Computed values

With LC-ωPBE, we obtain for β-MoO4Zn (+1.5% uniaxial strain along [001]) a calculated band gap of 9.16 eV. As measured, unstrained MoO4Zn (wolframite, P2/c) has a band gap of 3.22 eV. With GGA-PBEsol, we obtain for Th2As2Se (P-3m1) an elastic constant C44 of 41.02 GPa, a Poisson's ratio (Hill average) of 0.399, a longitudinal speed of sound in a polycrystal of 3.598 km/s, a transverse speed of sound in a polycrystal of 1.475 km/s and an elastic Debye temperature of 166.5 K. Calculations on B4CaMo (No. 191) with HSE yield a calculated band gap of 0.00 eV. With SevenNet-0+D3(BJ) (machine-learned potential), we obtain for ordered Mg0.25Cd0.25Zn0.5Te (No. 8) a volume of 30.8 Å³ per atom. With LDA (VWN), we obtain for TiVW6 (No. 123) (remark: doubtful: the average over energy may be far from the value at the Fermi level itself, and can even change the other way) a density of states within about 0.2 eV of the Fermi level of 0.546 states/eV per atom. With LDA, we obtain for cubic CaSiO3 perovskite (Pm-3m) (+4.5% biaxial strain in the (110) plane) a volume of 9.6 Å³ per atom. Measurements on unstrained CaSiO3 (P-1) find a volume of 13.26 Å³/atom (diffraction). Calculations on ordered Ba0.5Sr0.5MgZn2Ge2 (No. 12) with PET-OMat-S (machine-learned potential) yield a shear modulus (Hill average) of 12.46 GPa, a Young's modulus (Hill average) of 34.30 GPa, a highest zone-centre vibration of the computed cell of 225.3 cm⁻¹, an energy of mixing from SrMgZn2Ge2 and BaMgZn2Ge2 in the P-3m1 structure of 3.248 meV/atom, a Poisson's ratio (Hill average) of 0.376 and a longitudinal speed of sound in a polycrystal of 3.462 km/s. Calculations on AgPd (I41/amd) with GGA-PBEsol yield a resistivity from phonons at 300 K (in the basal plane) of 2.518 μΩ cm, a resistivity from phonons at 300 K (along c) of 3.695 μΩ cm, an electron-phonon coupling constant λ of 0.053 and an electrons' mean free path at 300 K of 65.80 nm. Calculations on ordered HgS0.25Se0.5Te0.25 (No. 10) with PET-MAD-S 1.6 (machine-learned potential) yield a lowest optical phonon at the zone centre (negative if imaginary) of -107.1 cm⁻¹. With HSE, we obtain for ordered Mg0.25Zn0.75S0.5Se0.5 (No. 160) (+1% uniaxial strain along [0001], other dimensions held) a calculated band gap of 2.58 eV. Calculations on ordered LiI0.25Cl0.25Br0.5 (No. 82) with HSE yield a calculated band gap of 5.62 eV. Calculations on Au3Zn (P4/mmm) with vdW-DF-cx yield a lowest optical phonon at the zone centre (negative if imaginary) of 65.27 cm⁻¹.